First-principles data

SnPbSSe (P3m1) | rev-vdW-DF2 | formation energy: -0.41 eV/atom
orthorhombic ordered Sn₀.₁₂₅Si₀.₈₇₅ (Pmm2) | MACE-MPA-0 (machine-learned potential) | formation energy: 0.06 eV/atom
reidite (SiZrO₄), at 3 GPa | PBE0@PBE | theoretical smallest direct gap: 7.355 eV
HgMgS2 (P3m1) | DFT (LDA) | bulk modulus: 68 GPa
cubic CoAs₂ (Pa3̄) | PET-OMat-S (machine-learned potential) | volume: 15.8 Å³/atom [measured: CoAs2 (P21/c): volume 15.42 Å³/atom (diffraction)]
hexagonal VSi₂ (P6₂22), using the TaSi₂ cell parameters | DFT (LDA) | theoretical band gap: 0.00 eV [measured: unstrained VSi2 (P6222): band gap 0 eV (a metal, no gap)]
trigonal InAl₂N₃ (P3m1), -1.5% biaxial strain parallel to (0001) | DFT (LDA) | energy relative to the unstrained cell: 6.547 meV/atom | mean in-plane stress, positive in tension: -6.065 GPa
hexagonal Na₃N (P6₃/mmc) | DFT (PBEsol) (remark: doubtful: the cell is unstable against strain in DFT) | Young's modulus (Hill average): 29.33 GPa | Poisson's ratio (Hill average): 0.356
ZrTa2WC4 (Cmmm), +1% biaxial strain in the (010) plane | PW91 | density of states within about 0.2 eV of the Fermi level: 0.316 states/eV per atom
hexagonal Cu₃Au₃Sn₂ (P6̄m2) | DFT (PBEsol) | volume: 16.6 Å³/atom
HfSnSi2O8 (I-4m2) | SevenNet-l3i5 (machine-learned potential) | shear modulus (Hill average): 90.67 GPa | Young's modulus (Hill average): 236.5 GPa | elastic constant C11: 367.2 GPa | elastic constant C12: 60.03 GPa | elastic constant C13: 140.4 GPa | elastic constant C33: 418.5 GPa
trigonal Ag₅InAsO₆ (P312), +1% biaxial strain parallel to (0001) | DFT (PBEsol) | lattice constant a: 5.621 Å | lattice constant c: 6.335 Å | density: 7.904 g/cm³ | mean distance to the nearest neighbour: 2.057 Å | shortest distance from In to its first shell of neighbours: 2.195 Å | longest distance from In to its first shell of neighbours: 2.195 Å
tetragonal NbAs (I4₁md) | MACE-MPA-0 (machine-learned potential) | elastic constant C44: 93.50 GPa | Poisson's ratio (Hill average): 0.270 | longitudinal speed of sound in a polycrystal: 6.179 km/s | transverse speed of sound in a polycrystal: 3.470 km/s | elastic Debye temperature: 443.2 K [measured: Debye temperature 450 K (Weyl semimetal phase, single crystal, calorimetric, thermal relaxation calorimetry)]
hexagonal TiCo (P6̄m2) | DFT (PBE) | density of states within about 0.2 eV of the Fermi level: 1.400 states/eV per atom | mean Fermi velocity: 2.149 10⁵ m/s
tetragonal GeBi₂Se₂Te₂ (I4̄m2) | DFT (PBEsol) | formation energy: -0.10 eV/atom
Ni | revPBE | elastic constant C12: 149.9 GPa | elastic constant C44: 127.0 GPa | largest spin moment on one atom: 0.715 μB | Poisson's ratio (Hill average): 0.289 | longitudinal speed of sound in a polycrystal: 5.952 km/s | transverse speed of sound in a polycrystal: 3.241 km/s [measured: C12 150.8 GPa (fcc), C44 122 GPa (single crystal, 298 K, zero magnetic field), ordered moment 0.62 μB (for Ni, neutron scattering), Poisson's ratio 0.31 (fcc, 298 K), longitudinal speed of sound 5480 m/s, transverse speed of sound 2960 m/s, or 2.96 km/s (from measured elastic properties)]